Simulation summary

Compound, Symmetry, observed, Functional, Volume per atom [Å³/atom]
α-yttrium sulfofluoride, P4/nmm, YSF (P63/mmc): volume 19.88 Å³/atom (diffraction), r2SCAN meta-GGA, 16.2
zirconium dialuminide, Cmmm, -, r2SCAN meta-GGA, 18.0
Cu2Ge3Te2I4, P-3m1, -, r2SCAN meta-GGA, 30.0
Ir18Ti17Si, P4/mmm, -, r2SCAN meta-GGA, 14.7